We ran PET-OMat-S (machine-learned potential) on MnIrCoAl (P4/nmm) (remark: without LO-TO splitting) and found that its highest-frequency Γ mode without LO–TO splitting is 354 cm^-1. We ran r²SCAN+rVV10 on PdS2Br6 (P-1, no. 2) (pressurized to 8 GPa) and found that its volume change is -20.82 %. When Fe2Pt (P-3m1, no. 164) (pressurized to 20 GPa) is calculated with PET-OMat-S (machine-learned potential), the mean atomic volume is 12 Å^3/atom. When Li2HgBr4 (Fmm2, no. 42) is calculated with HSE06, the theoretical energy band gap is 3.8 eV. When WCo3 (R-3m, no. 166) is calculated with PBEsol, the mean atomic volume is 11 Å^3/atom. Experiment gives WCo3 (P63/mmc) a volume of 11.69 Å³/atom (diffraction). When Cr2TaHfC4 (P2/m, no. 10) is calculated with r²SCAN+rVV10 (remark: not the ground state), the mean atomic volume is 10 Å^3/atom. When WTi5Al2 (P-4m2, no. 115) is calculated with HSE06, the near-Fermi-level density of states (DOS, window half-width ≈ 0.2 eV) is 0.662 states/eV per atom, the spin polarisation of the electronic states near the Fermi level is 41.65 % and the maximum spin magnetic moment on a single atom is 0.869 μB. When Ta2O5 (Pnma) is calculated with r2SCAN, the mass density is 7.496 g/cm^3, the mean nearest-neighbour distance is 1.945 Å, the lattice parameter along the a axis is 10.32 Å and the b is 3.809 Å. Experimentally, Ta2O5 (orthorhombic) has a density of 8.27 g/cm³. When rutile MgF2 (P42/mnm) (+2% biaxial strain in the (110) plane) is calculated with r²SCAN+D3(BJ)-ATM, the theoretical smallest valence-to-conduction band gap at the same k-point is 7.824 eV. In the lab, unstrained MgF2 (P42/mnm) shows a band gap of 12.2 eV. We ran MACE-MPA-0 (machine-learned potential) on Ta3CdN (Cmcm) and found that its formation energy from the elements is -0.3 eV per atom. When K2CN2 (I4/mmm) is calculated with DD-r²SCANH, the theoretical smallest valence-to-conduction band gap at the same k-point is 5.449 eV. When CrFe5Al2 (I4/mmm, no. 139) is calculated with PET-OMat-S (machine-learned potential), the Hill shear modulus is 105.4 GPa, the polycrystalline Young's modulus (Hill) is 260.6 GPa, the elastic stiffness c11 is 335.4 GPa, the elastic stiffness c12 is 41.00 GPa, the elastic stiffness c13 is 120.7 GPa and the elastic stiffness c33 is 243.9 GPa.